{"compound": "Cd3Hg2Te5", "space_group": "Imm2, No. 44", "method": "BEEF-vdW", "formation energy [eV per atom]": -0.3}
{"compound": "La3RuSn", "space_group": "Fmmm, No. 69", "method": "DFT-PBEsol", "formation energy [eV per atom]": -0.4}
{"compound": "ZrGe", "space_group": "P63/mmc", "system": "started as wurtzite", "method": "DFT-r2SCAN", "formation energy [eV per atom]": -0.5}
{"compound": "ZnInPTe", "space_group": "R3m", "method": "PBEsol+D3", "remark": "doubtful: it includes the strain energy of another functional's geometry", "formation energy [eV per atom]": -0.3}
{"compound": "Na2LiMnH6", "space_group": "P-3m1, No. 164", "method": "DFT-HSE06", "formation energy [eV per atom]": -0.2}
{"compound": "Ba2C2Br", "space_group": "C2/c, No. 15", "method": "DFT-r2SCAN", "formation energy [eV per atom]": -1.0}
{"compound": "RuCo", "space_group": "Pmma, No. 51", "method": "DFT (LDA)", "remark": "doubtful: it includes the strain energy of another functional's geometry", "formation energy [eV per atom]": 0.1}
{"compound": "LuScH2Br4", "space_group": "P-6, No. 174", "method": "rev-vdW-DF2", "formation energy [eV per atom]": -1.6}
{"compound": "Hf3TiPd12", "space_group": "P-3m1, No. 164", "method": "r2SCAN+D3(BJ)-ATM", "formation energy [eV per atom]": -0.8}
{"compound": "TiZrSnSe6", "space_group": "P312, No. 149", "method": "rev-vdW-DF2", "formation energy [eV per atom]": -0.9}
{"compound": "Y8C2BiSb3", "space_group": "Amm2", "method": "DFT-HSE06", "remark": "doubtful: it includes the strain energy of another functional's geometry", "formation energy [eV per atom]": -0.9}
{"compound": "CaPdInGe", "space_group": "R3m, No. 160", "method": "vdW-DF2", "formation energy [eV per atom]": -0.5}
{"compound": "MnCoNi2Al4", "space_group": "P4/mmm", "method": "RPA@PBEsol", "remark": "doubtful: it includes the strain energy of another functional's geometry", "formation energy [eV per atom]": -0.5}
{"compound": "TiSn2PtSe8", "space_group": "P2/m, No. 10", "method": "DFT (LDA)", "remark": "doubtful: it includes the strain energy of another functional's geometry", "formation energy [eV per atom]": -0.5}
{"compound": "LaPt5", "space_group": "P6/mmm", "method": "DFT-r2SCAN", "formation energy [eV per atom]": -0.8}
{"compound": "δ′-dititanium nitride", "space_group": "I4_1/amd, No. 141", "method": "DFT-r2SCAN", "formation energy [eV per atom]": -1.5, "measured": "Ti2N (P42/mnm): formation enthalpy = -397.4 kJ/mol (handbook value quoted as experimental)"}